## tetragonal FeW2Ta3 in P4/mmm, neutral tungsten-site vacancy, 24-atom cell, from the pure elements
r²SCAN+rVV10 results
ΔEf: 3.20 eV

## rhombohedral platinum disulfide in R-3m, free-standing 2D crystal, 2 layers
rev-vdW-DF2 results
ionization potential: 6.12 eV

## cubic NiCdRb2F6 in Fm-3m, iron-for-nickel substitution, 1 in 4
r²SCAN+rVV10 results
remark: not the ground state
total spin magnetic moment of the cell: 10 μ_B
maximum site-projected spin moment: 3.661 μ_B

## HfN in P63/mmc, (11-20) surface, 4.7 Å film
r2SCAN results
remark: doubtful
density of electronic states g(E) within roughly 0.2 eV on either side of the Fermi level: 0.320 states/eV per atom

## α-osmium tetraphosphide(010) slab, 9.3 Å film
HISS results
electron affinity: 4.92 eV

## orthorhombic TlKSe3 in Cmc2_1
PBEsol results
remark: doubtful: the gap is so narrow that the bands may be inverted
CBM effective mass: 0.19 m_0

## Nb2MoReSe8 in Pmm2, neutral Re-on-Nb antisite (site 2 of 2), 24-atom cell
MS-B86bl results
density of electronic states g(E) within roughly 0.4 eV on either side of the Fermi level: 0.347 states/eV per atom

## LaRh2 in P63/mmc, (10-10) surface, 13.9 Å film
r²SCAN+SOC results
remark: doubtful: it includes the strain energy of another functional's geometry
surface energy σ: 1.49 J/m2

## cubic RuSeTe(001) slab in P2_13, 9.2 Å film
LAK results
remark: doubtful: it includes the strain energy of another functional's geometry
surface energy σ: 0.74 J/m2

## rhombohedral Sn2Pb3S2Se3(11-20) slab in R3m, 8.4 Å film
HSE06 results
remark: doubtful: the cells may differ in a second way, such as a distortion that only some of them made, so their differences needn't come from the stated change
electron affinity: 3.23 eV

## orthorhombic AlFe2MnNb2 in Cmcm
HSE06 results
net magnetic moment μ: 1.25 μB per atom

## AlB2-type tungsten diboride in P6/mmm
rev-vdW-DF2 results
density of electronic states g(E) within roughly 0.4 eV on either side of the Fermi level: 0.455 states/eV per atom

## cubic HoOH in F-43m, nitrogen-for-oxygen substitution, 25% N
LDA results
total spin magnetic moment of the cell: 17 μ_B
maximum site-projected spin moment: 4.110 μ_B

## orthorhombic RuYO3 in Pnma
MACE-MPA-0 (machine-learned potential) results
atomic volume: 11.7 Å^3/atom

## tetragonal In2ZnRh4Fe in P4/mmm
r²SCAN+rVV10 results
density of electronic states g(E) within roughly 0.4 eV on either side of the Fermi level: 0.290 states/eV per atom
spin polarisation of the electronic states near the Fermi level: -23.77 %
maximum site-projected spin moment: 3.503 μ_B

## orthorhombic InCuMg2Ba in Fmm2
PBEsol results
crystallographic density Dx: 4.660 g/cm^3

## monoclinic Zn7Ag5La(100) slab in C2, 13.7 Å film
r2SCAN results
surface energy σ: 1.05 J/m2

## SrMg2Pt in Cmcm, (001) surface, 8.1 Å film
vdW-DF-C09 results
density of electronic states g(E) within roughly 0.2 eV on either side of the Fermi level: 0.550 states/eV per atom

## In2HfCl2Br4 in C2/m
HSE06 results
ΔHf: -1.37 eV atom⁻¹

## CdSiSb2, (110) film, about 9 Å thick (on the ordered crystal's own axes), with Bi for the outermost Sb
PBEsol results
electron affinity: 4.25 eV

## Au4Nb, (0001) slab, about 12 Å thick ({111} on the underlying cubic axes), with Hg for the outermost Au
HSEsol results
WF: 4.40 eV

## tetragonal LaMg4Ca3 in P4/mmm, neutral antisite lanthanum on the magnesium sublattice (next to 4 Ca and 4 La), 32-atom cell
optB88-vdW results
density of electronic states g(E) within roughly 0.4 eV on either side of the Fermi level: 0.900 states/eV per atom

## Cu5Sn in F-43m, neutral Cu vacancy (16-fold site), 24-atom cell
r²SCAN+D3(BJ)-ATM results
density of electronic states g(E) within roughly 0.4 eV on either side of the Fermi level: 0.389 states/eV per atom

## tetragonal Ag5Au in P4/mmm
HSE06 results
computed Eg: 0.00 eV

## rhombohedral neptunyl fluoride in R-3m, free-standing 2D crystal, 2 layers
rev-vdW-DF2 results
remark: doubtful
WF: 7.29 eV

## Cu2P, (111) slab, about 12 Å thick, with Pd for the outermost Cu
PBEsol results
WF: 4.53 eV

## rhombohedral GaCuAu2Sc4 in R-3m
PET-OMat-S (machine-learned potential) results
bulk elastic modulus: 92 GPa

## Zn2RuHf3, (110) slab, about 9 Å thick, with Os for the outermost Ru
HLE17 results
WF: 4.59 eV

## tetragonal CuSc2Mg2 in I4/mmm, neutral magnesium-site vacancy, 25-atom cell, from the pure elements
r²SCAN+rVV10 results
ΔEf: 1.45 eV

## M-yttrium tantalate in C2/c, bismuth-for-yttrium substitution, 1 in 8
HSE06 results
computed maximum gap around the Fermi energy: 5.078 eV
computed HOMO-LUMO gap: 5.078 eV
experiment: undoped YTaO4 (C2/c): band gap 5.0 eV (transmittance)

## MnCr5, (100) slab, about 13 Å thick ({100} on the underlying cubic axes)
r2SCAN results
remark: doubtful
computed Eg: 0.00 eV

## double perovskite TiNiLa2O6(010) slab, 5.5 Å film
r²SCAN+rVV10 results
ionization potential: 4.90 eV